First-principles data

crystal  space group  case  experimental value  method  calculated band gap [eV]
ordered GeS<sub>0.375</sub>Se<sub>0.625</sub>  No. 12  at 1.5 GPa  -  PBE  0.00
In3GaAl2N6  Cm  -2% uniaxial strain along [100]  -  HSE06@PBE  1.78
Ca1 O6 Sr1 Zr2  No. 121  -  -  HSE06@PBE  5.73
Ag7 In1 O4  No. 12  +1.5% biaxial strain in the (001) plane  -  PBE  0.00
Mg1 Pb1 Se1 Te1  No. 156  -  -  GW (G0W0 from PBE)  1.41
iron (Fe)  No. 229  +0.8% biaxial strain in the (001) plane  unstrained Fe (Im-3m): band gap 0 eV (a metal, no gap)  WC  0.00
rock-salt BaSe  Fm-3m  -  band gap 3.58 eV  PBE  1.98
ordered PbS<sub>0.5</sub>Se<sub>0.5</sub>  No. 166  +1% biaxial strain in the (11-20) plane  unstrained PbS0.5Se0.5 (alloy, Fm-3m): band gap 0.33 eV (300 K)  HSE06  0.88
ordered LiCl<sub>0.8</sub>Br<sub>0.2</sub>  No. 139  at 16 GPa  -  PBEsol  6.06
HfSnS2Se2  P3m1  at 4 GPa  -  PBE0@PBE  1.79
ScInO3  R32  +1% uniaxial strain along [1-100]  -  HSE06  4.47
ordered WS<sub>0.5</sub>Se<sub>1.5</sub>  No. 12  +1.5% shear strain between [010] and [100]  -  HSE06@PBE  1.36
Ge2 Se1 Sn2 Te3  No. 8  +1.6% uniaxial strain along [001]  -  HSE06@PBE  0.60
Na2 Nb1 O6 Sb1  No. 123  -  -  PBE  0.79
rutile-type silicon dioxide  -  -  optical gap 8.75 eV (single crystal, 290 K, optical absorption threshold)  GW (G0W0 from PBE)  7.78
rock-salt cesium fluoride  -  -  band gap 10.0 eV  HSE06@PBE  7.50
Bi4Se3Te3  Pm  -  -  r²SCAN  0.89
MgIr2Ge  Fm-3m  -  -  r²SCAN  0.00
HfNiGe  F-43m  -2% biaxial strain in the (001) plane  -  GW (G0W0 from PBE)  1.08
rosiaite-type calcium metaantimonate  -  -  band gap 5.0 eV (powder, optical)  PBE  2.90
silver copper sulfide (AgCuS)  No. 63  -  AgCuS (room-temperature orthorhombic (beta), Cmc21): band gap 0.9 eV (optical diffuse reflectance)  r²SCAN  0.44
ordered Si<sub>0.5</sub>Sn<sub>0.5</sub>  No. 216  -  -  GW (G0W0 from PBE)  0.84
zinc thiogallate (ZnGa<sub>2</sub>S<sub>4</sub>)  No. 121  -  -  PBEsol+D3  2.04
Co1 Si2 Zr1  No. 31  -  -  PBEsol  0.00
S1 Sc2 Se1 Te1  No. 160  -  -  HSE06  1.68
Ta1 Ti1  No. 65  -  -  RPBE  0.00
In3 S1 Se1 Te1  No. 8  at 1.5 GPa  -  HSE06@PBE  0.95
Pt1 S4 Ti1  No. 10  -  -  PBE+D3(BJ)  0.26
ordered Ge<sub>0.25</sub>Si<sub>0.75</sub>  No. 115  +1.5% biaxial strain in the (100) plane  -  LDA  0.18
tetragonal PTO  No. 99  -  -  HSE06  2.89
fluorite SrCl2  Fm-3m  on the lattice of BaCl2  unstrained SrCl2 (Fm-3m): band gap 7.5 eV (Cl K and L2)  GW (G0W0 from LDA)  7.26
zinc telluride (ZnTe)  -  +1.2% biaxial strain in the (001) plane  unstrained ZnTe (cubic, F-43m): band gap 2.26 eV (300 K)  GW (G0W0 from PBEsol)  1.78